First-principles data

Crystal & Space group & Case & Method & Remark & Formation energy [eV/atom] & lab value \\
\hline
Os$_3$O$_6$Br$_5$Cl & Fmm2, orthorhombic & - & r2SCAN+D3(BJ) & - & -0.7 & - \\
MoTaSe$_3$Te & Cm, monoclinic & isolated sheet, 1 layer thick & HSE06+D3(BJ) & doubtful: it includes the strain energy of another functional's geometry & -0.6 & - \\
NiCu$_2$Pt$_6$WMo$_2$ & Amm2, orthorhombic & - & DFT (r2SCAN) & - & -0.3 & - \\
Sc6ZnTe2 & P-62m & - & BEEF-vdW & doubtful: it includes the strain energy of another functional's geometry & -0.6 & - \\
D024 Pd$_3$Zr & P6$_3$/mmc, hexagonal & - & DFT (r2SCAN) & - & -0.9 & formation enthalpy = -338 kJ/mol \\
intermetallic PtAg$_3$ & Pm-3m, cubic & - & r2SCAN+D3(BJ)-ATM+SOC & doubtful: it includes the strain energy of another functional's geometry & 0.0 & - \\
PbSb2O6-type CaSb$_2$O$_6$ & P-31m, trigonal & - & DFT-PBEsol & - & -2.0 & - \\
BaSrBi2Cu2S6 & Amm2 & - & DFT (r2SCAN) & - & -1.1 & - \\
titanium iron nitride Ti$_5$FeN$_6$ & C2/m, monoclinic & - & MACE-MPA-0 (machine-learned potential) & not the ground state & -1.5 & - \\
TaTi$_2$SiGe$_5$ & C2, monoclinic & - & r2SCAN+D3(BJ) & - & -0.4 & - \\
intermetallic Sc$_4$Pd$_4$SnPb & P4/m, tetragonal & - & SevenNet-0 (machine-learned potential) & - & -0.8 & - \\
Sn$_2$Ba$_2$S$_3$O$_3$ & Fmmm, orthorhombic & - & AM05 & - & -1.5 & - \\
Hf2ZrV2Se10 & C2/m & sheet, 1 layer & r2SCAN+rVV10 & doubtful: it includes the strain energy of another functional's geometry & -1.1 & - \\
intermetallic CoNiAgAl$_3$ & I4/mmm, tetragonal & - & hybrid DFT (HSE06) & - & -0.4 & - \\
intermetallic Au$_2$Al & Pnma, orthorhombic & - & hybrid DFT (HSE06) & doubtful: it includes the strain energy of another functional's geometry & -0.3 & Au2Al (phase not stated): formation enthalpy = -25 kcal/mol (298 K) \\
intermetallic Rh$_2$Al$_5$ & P6$_3$/mmc, hexagonal & - & optB88-vdW & doubtful: it includes the strain energy of another functional's geometry & -0.7 & - \\
Mg3Sn5O8 & Cmm2 & - & rev-vdW-DF2 & - & -1.8 & - \\
Y$_4$N$_2$SSe$_2$ & C2/m, monoclinic & - & DFT-PBEsol & - & -2.0 & - \\
WPd5Pt3 & Imm2 & - & DFT (r2SCAN) & - & -0.2 & - \\
Ba2LaRuS5O & I4mm & - & DFT (r2SCAN) & not the ground state & -1.7 & - \\
Ca$_2$Cs$_4$Cl$_4$I$_3$Br & Amm2, orthorhombic & - & DFT (r2SCAN) & - & -2.3 & - \\
magnesium gallium oxide MgGa$_5$O$_8$ & F-43m, cubic & - & DFT (LDA) & doubtful: it includes the strain energy of another functional's geometry & -2.2 & - \\
ReMo$_4$S$_8$Se$_2$ & Cm, monoclinic & isolated sheet, 1 layer thick & r2SCAN+D3(BJ) & - & -0.8 & - \\
Sr2Ni3Pd3Sn & P1 & - & hybrid DFT (HSE06) & - & -0.3 & - \\
barium nickel oxide Ba$_6$Ni$_5$O$_{15}$ & R32, rhombohedral & - & DFT (r2SCAN) & - & -2.0 & - \\
vanadium aluminum boride V$_4$AlB$_5$ & Amm2, orthorhombic & - & DFT (LDA) & doubtful: it includes the strain energy of another functional's geometry & -0.6 & - \\
Sn2Ge3STe4 & Cm & - & DFT (LDA) & - & -0.2 & - \\
MgCa$_2$Te$_2$S & Immm, orthorhombic & - & DFT (r2SCAN) & - & -1.7 & - \\
copper iron cobalt germanide CuFeCoGe$_2$ & Pmma, orthorhombic & - & vdW-DF2 & - & 0.1 & - \\
RhAsSe & P213 & - & DFT-PBEsol & - & -0.6 & - \\
MgPtPdGe & F-43m & - & r2SCAN+rVV10 & doubtful: it includes the strain energy of another functional's geometry & -0.6 & - \\
Bi2SiO5 & Cmc21 & - & SevenNet-0+D3(BJ) (machine-learned potential) & - & -2.0 & - \\